DFT results

CaAl<sub>2</sub> intermetallic (space group #191), started as P-3m1
functional: PBE
E<sub>f</sub>: -0.26 eV atom⁻¹
measured: CaAl2 (Fd-3m): formation enthalpy -100 kJ/mol

Hg5Sn (space group R32), +1.5% uniaxial strain along [0001]
functional: PBE
electronic DOS in a window of about ±0.2 eV centered on the Fermi energy: 0.346 states/eV per atom

In (space group Im-3m)
functional: MACE-MPA-0 (machine-learned potential)
volume: 27.5 Å³ per atom
measured: In (I4/mmm): volume 26.02 Å³/atom (diffraction)

BaO<sub>3</sub>P (space group #14), +3% uniaxial strain along [100]
functional: PBEsol
calculated band gap E<sub>g</sub>: 5.11 eV

cobalt nickel germanide (CoNiGe<sub>4</sub>) (space group #129), on the lattice of CoNiSi4
functional: PBE
mean nearest-neighbour (NN) spacing: 2.320 Å
average distance from the Ge site to its first coordination shell: 2.487 Å

PtCu5 (space group P4/mmm)
functional: PBEsol
volumetric mass density: 11.86 g cm⁻³
mean nearest-neighbour (NN) spacing: 2.492 Å
a-axis length: 2.715 Å
mean Pt-site bond distance (CN = 12): 2.644 Å

Y2Sc2InN5 (space group C2/m)
functional: PBE
E<sub>f</sub>: -1.60 eV atom⁻¹

tungsten molybdenum nitride (WMo<sub>3</sub>N<sub>4</sub>) (space group #187)
functional: LDA
electronic DOS in a window of about ±0.2 eV centered on the Fermi energy: 0.353 states/eV per atom

NaBiF2Br2 (space group P4mm), +1% biaxial strain in the (001) plane
functional: PBE
energy relative to the unstrained structure: 0.503 meV per atom
average in-plane normal stress (+ tensile, − compressive): 0.493 GPa

Mg3ZnO4 (space group Cmmm)
functional: rigid-ion Morse (force field)
minimum optical phonon frequency ω<sub>min</sub> at the Γ point (imaginary modes negative): 170.2 cm⁻¹

lanthanum yttrium oxide (LaYO<sub>3</sub>) (space group #164), +2.4% biaxial strain in the (0001) plane
functional: LDA
minimum optical phonon frequency ω<sub>min</sub> at the Γ point (imaginary modes negative): 79.00 cm⁻¹
average high-frequency dielectric constant: 4.800
long-wavelength index of refraction (isotropic average): 2.191
birefringence (n<sub>e</sub> − n<sub>o</sub>): 0.003

Heusler Co<sub>2</sub>FeSi, +1% biaxial strain in the (001) plane
functional: PBEsol
remark: doubtful
electronic DOS in a window of about ±0.2 eV centered on the Fermi energy: 0.879 states/eV per atom
spin polarisation of the electronic states near the Fermi level: -57.21 %

ZnAl intermetallic (space group #166)
functional: LAK
volume: 15.7 Å³ per atom

rock-salt calcium oxide (space group #225), +3% biaxial strain in the (001) plane, other dimensions held
functional: PBE
static k value: 21.8
measured: unstrained CaO (Fm-3m): static permittivity 11.8 (283 K, dielectric measurement at 2 MHz)

2H-silicon carbide, started as wurtzite
functional: GFN1-xTB (tight binding)
VRH shear modulus G: 132.9 GPa
Young's modulus (Voigt–Reuss–Hill average): 327.2 GPa
C11: 396.5 GPa
C12: 121.8 GPa
C13: 80.00 GPa
measured: SiC (4-layer polytype, P63mc): Young's modulus 453 GPa (ceramic, mixed 4H/6H, powder with 1.69 wt% O, 3.20 g/cm3); SiC (phase not stated): shear modulus 179 GPa (ceramic, armour-grade tile, density 3.152 g/cm3, ultrasonic)

strontium titanium ruthenium oxide (Sr<sub>2</sub>TiRuO<sub>6</sub>) (space group #123), on the lattice of Sr2HfRuO6
functional: r²SCAN
net magnetic moment μ: 0.20 μ_B/atom

Pt<sub>3</sub>SSe<sub>9</sub>Ti<sub>2</sub> (space group #156)
functional: PBE+D3(BJ)
volumetric mass density: 7.754 g cm⁻³
mean nearest-neighbour (NN) spacing: 2.519 Å
a-axis length: 3.665 Å
c-axis length: 26.21 Å
mean Ti-site bond distance (CN = 6): 2.558 Å

niobium pentoxide (Nb<sub>2</sub>O<sub>5</sub>) (space group #25)
functional: WC
calculated band gap E<sub>g</sub>: 1.31 eV
measured: Nb2O5 (amorphous): band gap 3.4 eV

Mg4ZrTiO8 (space group C2/m)
functional: PBEsol
min. O–1NN distance: 1.944 Å
longest O bond length in the first coordination shell: 2.121 Å

ClFeO<sub>3</sub>Sr<sub>2</sub> (space group #129), -1.5% uniaxial strain along [110]
functional: PET-OMat-S (machine-learned potential)
energy relative to the unstrained structure: 1.869 meV per atom
stress along the uniaxial loading direction (positive for tension): -2.408 GPa

H<sub>6</sub>LaO<sub>6</sub>Y (space group #174), on the lattice of YInH6O6
functional: PBEsol
minimum optical phonon frequency ω<sub>min</sub> at the Γ point (imaginary modes negative): -262.6 cm⁻¹
average high-frequency dielectric constant: 3.605
long-wavelength index of refraction (isotropic average): 1.899
birefringence (n<sub>e</sub> − n<sub>o</sub>): 0.061

zinc hafnium tin oxide (Zn<sub>2</sub>HfSnO<sub>6</sub>) (space group #146), +0.8% biaxial strain in the (11-20) plane
functional: PBE
energy relative to the unstrained structure: 1.272 meV per atom
average in-plane normal stress (+ tensile, − compressive): 2.079 GPa

FeS<sub>2</sub>Se<sub>2</sub>Zr<sub>2</sub> (space group #8), +1% biaxial strain in the (001) plane
functional: LDA
net magnetic moment μ: 0.29 μ_B/atom

manganese titanate-II, at 8 GPa
functional: PBEsol
max. atomic spin moment m<sub>s</sub>: 4.042 μB
measured: MnTiO3 (R3c) at ambient pressure: ordered moment 3.9 μB (for Mn, 2 K, neutron diffraction)

titanium orthosilicate (TiSiO<sub>4</sub>) (space group #216), +0.75% biaxial strain in the (001) plane
functional: SevenNet-0+D3(BJ) (machine-learned potential)
energy relative to the unstrained structure: 0.579 meV per atom
average in-plane normal stress (+ tensile, − compressive): 0.596 GPa

cobalt iridium nickel silicide (CoIrNi<sub>2</sub>Si<sub>8</sub>) (space group #166), -2% uniaxial strain along [0001]
functional: PBEsol
volume: 13.3 Å³ per atom

Hg<sub>2</sub>ISb (space group #156)
functional: SevenNet-0 (machine-learned potential)
C11: 17.41 GPa
C12: 25.33 GPa
C13: 22.38 GPa
C33: 44.27 GPa
C44: -14.90 GPa

LiAgB2Si2 (space group P-3m1)
functional: PBE
volume: 13.7 Å³ per atom

titanium manganese nitride (TiMnN) (space group #119)
functional: r²SCAN
remark: doubtful: it includes the strain energy of another functional's geometry
E<sub>f</sub>: -1.00 eV atom⁻¹

CdP<sub>2</sub>S<sub>6</sub>Zn, two-dimensional crystal, -2% biaxial strain in its plane
functional: PBE
ionization potential: 6.09 eV

AuGaSSe, sheet
functional: PBE
mean nearest-neighbour (NN) spacing: 2.473 Å
geometric thickness (center to center of the outermost atoms): 4.601 Å
a-axis length: 3.881 Å
mean Au-site bond distance (CN = 4): 2.497 Å

Al<sub>2</sub>PSb (space group #160)
functional: HSEsol
calculated smallest direct gap: 1.027 eV